Computed values

hexagonal NaSrYH6 (P-6)
functional: DFT-r2SCAN
volume: 12 Å³/atom

rhombohedral Ba3CrO6 (R-3)
functional: DFT-r2SCAN
volume: 17 Å³/atom

LiTa3O8 (Pma2), no spin
functional: r2SCANh
volume: 12 Å³/atom
lab value: LiTa3O8 (C2/c): volume = 11.41 Å³/atom (diffraction)

rhombohedral Hf4C3P (R-3m)
functional: DFT-r2SCAN
volume: 14 Å³/atom

Sr3Cr2O6 (I4/mmm)
functional: r2SCAN+U
volume: 14 Å³/atom

TiSe (Pnma)
functional: DFT-r2SCAN
volume: 18 Å³/atom
lab value: volume = 17.56 Å³/atom (diffraction)

orthorhombic NaSi2N3 (Cmc21)
functional: DFT-r2SCAN
volume: 11 Å³/atom
lab value: volume = 10.59 Å³/atom (293 K, diffraction)

hexagonal NbVB4 (P6/mmm)
functional: DFT-r2SCAN
volume: 8 Å³/atom

orthorhombic HfWO4 (Cmmm)
functional: DFT-r2SCAN
volume: 12 Å³/atom

hexagonal CoZn3 (P63/mmc)
functional: DFT-r2SCAN
volume: 13 Å³/atom

weberite Sr2Sb2O7
functional: DFT-r2SCAN
volume: 14 Å³/atom

trigonal Mn5Co6Ge (P-3m1)
functional: DFT-r2SCAN
volume: 11 Å³/atom

Fe5B6 (Cmmm)
functional: DFT-r2SCAN
volume: 8 Å³/atom

orthorhombic MnSnO4 (Cmmm)
functional: r2SCAN+U
volume: 11 Å³/atom

ilmenite-type MgGeO3 (R-3)
functional: DFT-r2SCAN
volume: 10 Å³/atom
lab value: volume = 9.67 Å³/atom (diffraction)

Rb2CuTaSe4 (Fddd)
functional: r2SCAN+rVV10
volume: 30 Å³/atom
lab value: volume = 31.01 Å³/atom (diffraction)

orthorhombic VNiAs (Pnma)
functional: DFT-r2SCAN
volume: 13 Å³/atom

tetragonal CoNiPt2 (P4/mmm)
functional: DFT-r2SCAN
volume: 13 Å³/atom

monoclinic Cu3PSe3S (Cm)
functional: DFT-HSE06
volume: 20 Å³/atom

columbite-type NiV2O6 (Pbcn)
functional: DFT-HSE06
volume: 10 Å³/atom
lab value: NiV2O6 (P-1): volume = 10.88 Å³/atom (diffraction)

orthorhombic Y3Si (Pnma)
functional: DFT-r2SCAN
volume: 28 Å³/atom

CaFeOSe (Cmc21)
functional: DFT-r2SCAN
volume: 19 Å³/atom

HgCdSeS (Cc)
functional: r2SCAN+rVV10
volume: 27 Å³/atom

A15 Nb3Ga (Pm-3n)
functional: DFT-PBEsol
volume: 17 Å³/atom
lab value: volume = 17.21 Å³/atom (diffraction)